DFT results

| Crystal | Symmetry | System | Theory | Remark | Result | expt. |
|---|---|---|---|---|---|---|
| Hg2GeSe4 | I-4 | - | a fit to the RPA's screening (on r²SCAN's bands) | - | inverse range of the dielectric screening 1.20 Å⁻¹ | - |
| BaTa8O14 | Pbam | temperature: 300, mass of: Ta, mass: 92.9 | Boltzmann equation in r²SCAN, with Ta's mass set to 92.9 | - | Tr(κph)/3 at T = 300 K from the phonon Boltzmann equation at the r2SCAN level, with one atomic species assigned a different mass 9.21 W/(m K); maximum directional κL at 300 K from the r2SCAN phonon Boltzmann transport equation with one element's mass modified 11.18 W/(m K); lattice thermal conductivity along the least conductive direction at 300 K (BTE, r2SCAN, one element's atomic mass modified) 7.58 W/(m K); lattice thermal conductivity anisotropy κ_max/κ_min at 300 K with one element's mass changed (BTE, r2SCAN) 1.47; isotopically pure average lattice thermal conductivity at 300 K (r2SCAN, BTE, one element's mass changed) 9.31 W/(m K); r²SCAN BTE mode-averaged phonon linewidth normalized by frequency at 300 K with mass substitution on one element 0.95 % | - |
| monoclinic Rb2MoO4 | - | - | r²SCAN+rVV10 | - | density 4.01 g/cc; decomposition energy ΔEd (compound minus competing phases) -141 meV atom⁻¹; atomization energy per atom 5.02 eV atom⁻¹ | density 3.877 g/cm³ (I, monoclinic, X-ray powder diffraction) |
| Mg2Au6Ga | P42/mnm | - | r2SCAN | - | formation energy from the elements -0.37 eV atom⁻¹ | - |
| SrMg2UN4 | I-42m | (101) surface plane | r2SCAN | may be polar | surface formation energy 1.23 J/m^2 | - |
| RbInW2O8 | P-3m1 | (10-12) surface | r2SCAN | - | surface formation energy 0.33 J/m^2 | - |
| La2SnTe | R-3m | temperature: 300 | Boltzmann equation in the hybrid HSE06 | without scattering by electrons; metallic, and in good metals electrons carry most of the heat; the lattice part leaves out scattering by electrons, so may be too high | directionally averaged HSE06 κL at 300 K 13.3 W/(m K); smallest principal value of the HSE06 BTE lattice thermal conductivity tensor at 300 K 12.84 W/(m K); ratio of κL along the most conductive direction to that along the least conductive at 300 K (Boltzmann transport, HSE06) 1.06 | - |
| LuCu4Be | P-6m2 | - | r2SCAN | - | net spin moment 0.00 μB per atom | - |
| Hf2Cr2C3 | C2/m | (001) surface plane | r2SCAN | - | vacuum work function 3.91 eV | - |
| Mn3Fe | P4/mmm | (211) surface plane | r2SCAN | - | surface formation energy 2.16 J/m^2 | - |
| LiCuV2O6 | R3 | temperature: 300 | derived from AMSET without the carriers' screening of phonons (r²SCAN's bands fitted to HSE06's, with spin-orbit coupling), and from the phonons' Boltzmann equation (r²SCAN+U) | - | maximum n-type thermoelectric figure of merit at 300 K using the computed κL 0.1366 | - |
| zircon-type CaCrO4 | - | - | r²SCAN, without spin-orbit coupling, over all directions | - | electron effective mass m* 1.47 m_e | - |
| BaCoO2 | P3121 | - | r²SCAN+U+rVV10 | - | volume 16.6 A^3/atom | volume 16.62 Å³/atom (diffraction) |
| Tm2CdIn5 | P4/mmm | - | r2SCAN | - | volume 23.5 A^3/atom | - |
| K2MnCr2S6 | C2/m | - | r2SCAN | - | formation energy from the elements -1.17 eV atom⁻¹ | - |
| CaLaFeSnO6 | Pc | - | r²SCAN+U | - | maximum longitudinal piezoelectric strain coefficient 1.6 pC/N; e33,max 0.21 C m⁻²; maximum e31,f 0.36 C m⁻²; hydrostatic charge constant (dh) 0.5 pC/N; max. piezoelectric shear coefficient d_shear 2.6 pC/N | - |
| Y2AgTe | Cmcm | - | HSE06 | - | formation energy from the elements -0.91 eV atom⁻¹ | - |
| Mo9Se11 | P63/m | - | r2SCAN | - | second-highest principal plasma energy divided by the highest 1; solar absorptivity of a planar surface 63 %; light transmittance τv of a layer of thickness 200 nm under daylight illumination 0.00 %; localized surface plasmon resonance quality factor −ε1/ε2 at 555 nm 0.00; spectral reflectance at 555 nm 37 %; absolute reflectance anisotropy between polarizations at 555 nm 12 points | - |
| InSI | P21/c | - | HSE06, of the electrons alone, at long wavelengths | - | birefringence 0.235; index of refraction (n) 1.974 | - |
| Zn3V2O8 | Cmce | - | r2SCAN | without LO-TO splitting | maximum zone-center phonon frequency (no LO-TO splitting) 899 cm⁻¹ | - |
| Ba4Ga3Si | Pmm2 | - | r2SCAN | - | r2SCAN square-wire resistivity ρ (w = 8 nm, T = 300 K, any SOC correction included) 163.6 uOhm cm; Drude momentum relaxation time of electrons at 300 K in r2SCAN, with any spin-orbit coupling correction included 4.1 fs; Ziman resistivity ρe-ph at T = 77 K (r²SCAN plus SOC correction, if any) 58.62 uOhm cm; bare plasma frequency from the r2SCAN functional, after any correction for spin-orbit effects 2.12 eV; phonon-limited TCR at 300 K (r2SCAN, including any SOC correction) 0.342 % per K; ratio of the largest to the smallest principal resistivity 8.50 | - |
| MgAs2O6 | P-31m | - | evGW0 from r²SCAN | - | minimum direct band gap (evGW0) 6.66 eV | - |
| KGaTe2 | I-42d | - | r²SCAN+rVV10, harmonic | - | frequency of the lowest-lying optic mode at the Brillouin-zone centre (r²SCAN, imaginary taken as negative) 35 cm⁻¹; largest vibrational wavenumber at the Brillouin-zone centre (r2SCAN, LO shift omitted) 217 cm⁻¹; ω_min at cell-doubling q-points (r2SCAN, negative if imaginary) -25 cm⁻¹; r2SCAN most negative phonon frequency (0 if no imaginary modes) -25 cm⁻¹; highest r2SCAN phonon frequency 237 cm⁻¹ | - |
| Pr3Pd7As4 | C2/m | - | r2SCAN | - | photon-energy span of the hyperbolic band 0.00 eV; CIE 1976 a,b chroma 2; CIELAB lightness 72; redness (a*) -1; yellowness (b*) -1; minimum principal-axis plasma energy ħω_p,min 2.18 eV | - |